DFT results

orthorhombic ZrLaC in #59 was studied in PBEsol, where its polycrystalline shear wave velocity equals 2.192 km s⁻¹ and its Debye temperature from elastic constants equals 260.8 K.
Within sX-LDA, hexagonal xenon (Xe) in #194 (at 4.5 GPa) (remark: without LO-TO splitting) is found to have a highest Γ-point phonon frequency of 105 cm-1.
rhombohedral copper aluminum ditelluride (CuAlTe<sub>2</sub>) in #160 (+3% uniaxial strain along [1-100]) was studied in r2SCAN (remark: without LO-TO splitting), where its highest Γ-point phonon frequency equals 367 cm-1.
rhombohedral WV<sub>4</sub> in #166 (at 12 GPa) was studied in PET-OMAD-S (machine-learned potential), where its lowest ω<sub>opt</sub>(Γ) (< 0 if imaginary) equals 160.0 cm-1.
cubic lithium nitride (Li<sub>3</sub>N) in #221 (+1% uniaxial strain along [001]) was studied in DD-r2SCANH, where its calculated direct band gap equals 3.115 eV.
HgZnCdSe3 in Cc was studied in HSE06, where its calculated band gap equals 1.10 eV.
Within rSCAN, rhombohedral PdYSi<sub>2</sub> in #166 (remark: doubtful: it includes the strain energy of another functional's geometry) is found to have an enthalpy of formation of -0.78 eV/atom.
La2NiAs2 in I4/mmm was studied in HSE06 (remark: without LO-TO splitting), where its highest Γ-point phonon frequency equals 318 cm-1.
orthorhombic Pt<sub>2</sub>Ta in #71 (at 6 GPa) was studied in HSE06, where its atomic volume equals 15.4 Å^3/atom. Measurements on Pt2Ta (Cmcm) at ambient pressure find a volume of 15.90 Å³/atom (diffraction).
Within HSE06, tetragonal CoSc<sub>2</sub> in #140 (remark: without LO-TO splitting) is found to have a highest Γ-point phonon frequency of 257 cm-1.
Within PBEsol, LiYSSe in R3m is found to have a calculated direct band gap of 2.654 eV.
rhombohedral Sc<sub>2</sub>As<sub>2</sub>STe<sub>5</sub> in #160 was studied in r2SCAN+rVV10, where its ρ<sub>calc</sub> equals 5.530 g cm⁻³, its nearest-neighbor distance averaged over all atoms equals 2.788 Å, its lattice constant a equals 4.016 Å, its unit cell dimension c equals 58.67 Å and its first-shell ⟨d⟩ at the Sc site equals 2.788 Å.
Within PBEsol, tetragonal Cu<sub>2</sub>SrSiAs in #107 (remark: without LO-TO splitting) is found to have a highest Γ-point phonon frequency of 329 cm-1.
indium antimonide (InSb) (+3.6% uniaxial strain along [110], other dimensions held) was studied in PET-MAD-S 1.6 (machine-learned potential) (remark: without LO-TO splitting), where its highest Γ-point phonon frequency equals 171 cm-1. In experiments on unstrained InSb (zincblende, F-43m), the highest zone-centre phonon is 179.6 cm⁻¹ (300 K, polarized micro-Raman).
rhombohedral MoZnCdMgO<sub>6</sub> in #146 was studied in r2SCAN, where its ρ<sub>calc</sub> equals 5.844 g cm⁻³, its nearest-neighbor distance averaged over all atoms equals 1.942 Å, its lattice constant a equals 5.271 Å, its unit cell dimension c equals 13.96 Å and its ⟨d⟩ from the Mo site to its 6 NNs equals 1.936 Å.
trigonal Al<sub>2</sub>Ga<sub>2</sub>P<sub>3</sub>As in #156 was studied in PBEsol (remark: doubtful), where its static dielectric constant equals 12.0.
cubic RaRbF<sub>6</sub> in #200 (+2% uniaxial strain along [001], other dimensions held) was studied in PBEsol, where its calculated band gap equals 0.00 eV.
rhombohedral Hf<sub>3</sub>SeS<sub>5</sub> in #146 was studied in rVV10 (remark: without LO-TO splitting), where its highest Γ-point phonon frequency equals 312 cm-1.
monoclinic In<sub>2</sub>ZnCu<sub>2</sub>Se<sub>5</sub> in #8 was studied in r2SCANh, where its calculated direct band gap equals 0.645 eV.
Within r2SCAN, monoclinic CdCaSrS<sub>3</sub> in #15 is found to have a lowest ω<sub>opt</sub>(Γ) (< 0 if imaginary) of 14.18 cm-1, an orientationally averaged electronic relative permittivity ε<sub>r</sub>,∞ of 5.341 and a direction-averaged n(0) of 2.311.
Within PBEsol, HfCdGa2 in P4/mmm is found to have an atomic volume of 17.6 Å^3/atom.
Within rVV10, trigonal PtTiS<sub>2</sub>Te<sub>2</sub> in #156 is found to have a K<sub>0</sub> of 37 GPa.
orthorhombic niobium (Nb) in #70 (+0.75% biaxial strain in the (010) plane) was studied in r2SCAN, where its atomic volume equals 18.5 Å^3/atom. As measured, unstrained Nb (Im-3m) has a volume of 17.98 Å³/atom (diffraction).
rhombohedral In<sub>2</sub>AlLaO<sub>6</sub> in #148 was studied in SevenNet-0 (machine-learned potential), where its elastic stiffness constant C<sub>44</sub> equals 40.45 GPa, its Voigt-Reuss-Hill Poisson ratio ν<sub>VRH</sub> equals 0.308, its polycrystalline P-wave velocity equals 5.837 km s⁻¹, its polycrystalline shear wave velocity equals 3.074 km s⁻¹ and its Debye temperature from elastic constants equals 422.2 K.
monoclinic Sn<sub>2</sub>Pb<sub>2</sub>Se<sub>3</sub>Te in #8 was studied in PBEsol, where its calculated band gap equals 0.00 eV.
rhombohedral CdMg<sub>4</sub>Se<sub>5</sub> in #160 was studied in PBEsol, where its Debye temperature from elastic constants equals 224.2 K.
trigonal SnScIO<sub>6</sub> in #149 was studied in BLYP (remark: doubtful), where its orientationally averaged electronic relative permittivity ε<sub>r</sub>,∞ equals 5.301 and its direction-averaged n(0) equals 2.302.
Within HSE06, tetragonal InNbTa in #107 (remark: doubtful: it includes the strain energy of another functional's geometry) is found to have an enthalpy of formation of -0.01 eV/atom.
hexagonal Pd<sub>3</sub>Pt in #187 was studied in PBEsol, where its 300 K lattice-scattering resistivity in the basal plane equals 13.34 μΩ cm, its phonon-induced electrical resistivity in the c direction at 300 K equals 29.15 μΩ cm, its electron-phonon coupling constant λ equals 0.450 and its electron mean free path at 300 K equals 4.082 nm.
Cu3Au-type NiPt<sub>3</sub> (+6.75% shear strain between [110] and [001]) was studied in HSE06, where its calculated band gap equals 0.00 eV.
tetragonal VAgBaNaSe<sub>4</sub> in #82 was studied in HISS (remark: doubtful), where its calculated band gap equals 0.42 eV.
pyrite-type SiP2 in Pa-3 was studied in r2SCAN+D3(BJ)-ATM+SOC, where its atomic volume equals 15.4 Å^3/atom. Experiment gives it a volume of 15.36 Å³/atom (diffraction).